First-principles data

A C dopant on a N site ($\mathrm{C_{N}}$) (site 3 of 4) in Hf$_{6}$ZrN$_{7}$ in C2/m (1 in 21) was studied in r2SCAN, where its lattice constant a equals 5.559 Å, its lattice constant b equals 3.210 Å, its lattice constant c equals 18.46 Å, its mean distance from the doped site to its 6 nearest neighbours equals 2.236 Å and its change in volume per atom equals 0.416 %.
CsCl-type VTc was studied in r2SCAN, where its lattice constant a equals 3.006 Å. In experiments on it, a = 3.02 Å (diffraction).
A Br dopant on a S site ($\mathrm{Br_{S}}$) in HfTaSSe$_{3}$ in P3m1 (1 in 4) was studied in r2SCAN+D3(BJ), where its lattice constant a equals 3.630 Å, its lattice constant c equals 12.33 Å, its mean distance from the doped site to its 3 nearest neighbours equals 2.844 Å and its change in volume per atom equals 2.688 %.
Within r2SCAN, Al substituting for B in H4CuBO4Cl in P4/n (1 in 4) is found to have a lattice constant a of 6.225 Å, a lattice constant c of 5.721 Å, a mean distance from the doped site to its 4 nearest neighbours of 1.747 Å and a change in volume per atom of 3.998 %.
Cu$_{2}$HgGeS$_{3}$Se in Cm was studied in r2SCAN, where its lattice constant a equals 7.895 Å, its lattice constant b equals 7.879 Å and its lattice constant c equals 6.593 Å.
A Cd dopant on an Au site ($\mathrm{Cd_{Au}}$) in CaPd$_{2}$Au$_{4}$ in I4/mmm (1 in 16) was studied in r2SCAN, where its lattice constant a equals 6.939 Å, its lattice constant c equals 5.410 Å, its mean distance from the doped site to its 9 nearest neighbours equals 2.856 Å and its change in volume per atom equals 0.469 %.
Within r2SCAN, Ni substituting for Al in TiMo2Al in F-43m (1 in 16) is found to have a lattice constant a of 6.274 Å, a mean distance from the doped site to its 8 nearest neighbours of 2.634 Å and a change in volume per atom of -0.476 %.
Within r2SCAN, an Ag dopant on a Ni site ($\mathrm{Ag_{Ni}}$) (site 5 of 5) in Co$_{2}$Pd$_{7}$Ni$_{5}$ in P3m1 (20% Ag) is found to have a lattice constant a of 2.698 Å, a lattice constant c of 30.12 Å, a mean distance from the doped site to its 12 nearest neighbours of 2.761 Å and a change in volume per atom of 3.642 %.
Within r2SCAN, AlB2-type TiB$_{2}$ is found to have a lattice constant a of 3.025 Å and a lattice constant c of 3.223 Å. In experiments on it, a = 3.026, c = 3.213 Å (AlB2 type (C32), X-ray diffraction).
Ba$_{3}$Ni$_{2}$O$_{6}$ in I4/mmm was studied in r2SCAN, where its lattice constant a equals 3.900 Å and its lattice constant c equals 21.59 Å.
A Re dopant on a Si site ($\mathrm{Re_{Si}}$) in β-Lu$_{2}$Si$_{2}$O$_{7}$ (1 in 6) was studied in HSE06, where its lattice constant a equals 6.724 Å, its lattice constant b equals 8.953 Å, its lattice constant c equals 4.831 Å, its mean distance from the doped site to its 4 nearest neighbours equals 1.893 Å and its change in volume per atom equals 2.501 %.
Within r2SCAN, a S dopant on an O site ($\mathrm{S_{O}}$) (site 1 of 3) in MgO in Ibam (1 in 24) is found to have a lattice constant a of 6.154 Å, a lattice constant b of 21.60 Å, a lattice constant c of 4.228 Å, a mean distance from the doped site to its 5 nearest neighbours of 2.291 Å and a change in volume per atom of 3.636 %.
Cu$_{2}$GaAlTe$_{4}$ in I$\bar{4}$2m was studied in r2SCAN, where its lattice constant a equals 6.010 Å and its lattice constant c equals 12.11 Å.
Cs$_{2}$K$_{2}$CdP$_{2}$ in R$\bar{3}$m was studied in HSE06, where its lattice constant a equals 5.858 Å, its lattice constant c equals 29.29 Å, its density equals 2.967 g/cm³, its mean distance to the nearest neighbour equals 3.057 Å and its shortest distance between two atoms equals 2.399 Å.
Within r2SCAN, Tl substituting for In (site 1 of 2) in Ti2In5 in P4/mbm (1 in 20) is found to have a lattice constant a of 10.04 Å, a lattice constant c of 2.993 Å, a mean distance from the doped site to its 10 nearest neighbours of 2.997 Å and a change in volume per atom of 0.323 %.
Within r2SCAN, a Hf dopant on a Sc site ($\mathrm{Hf_{Sc}}$) in ScTiMn$_{4}$ in F$\bar{4}$3m (1 in 4) (remark: doubtful) is found to have a lattice constant a of 6.881 Å, a mean distance from the doped site to its 16 nearest neighbours of 2.886 Å and a change in volume per atom of 0.209 %.